{"compound": "WMo3Te8", "space_group": "Imm2, #44", "system": "[100] axis strained by +1%, remaining dimensions unchanged", "method": "DFT (PBE)", "remark": "doubtful: the k-points may have missed a band edge, or a crossing of bands", "electron effective mass [m₀]": 0.51}
{"compound": "tin monosulfide", "space_group": "Pnma, #62", "method": "DFT (r2SCAN)", "remark": "doubtful: it relaxed to a cell whose proportions differ from the given one's by over 8%", "cell volume per atom [A^3/atom]": 25.4, "experiment": "volume 24.19 Å³/atom (diffraction)"}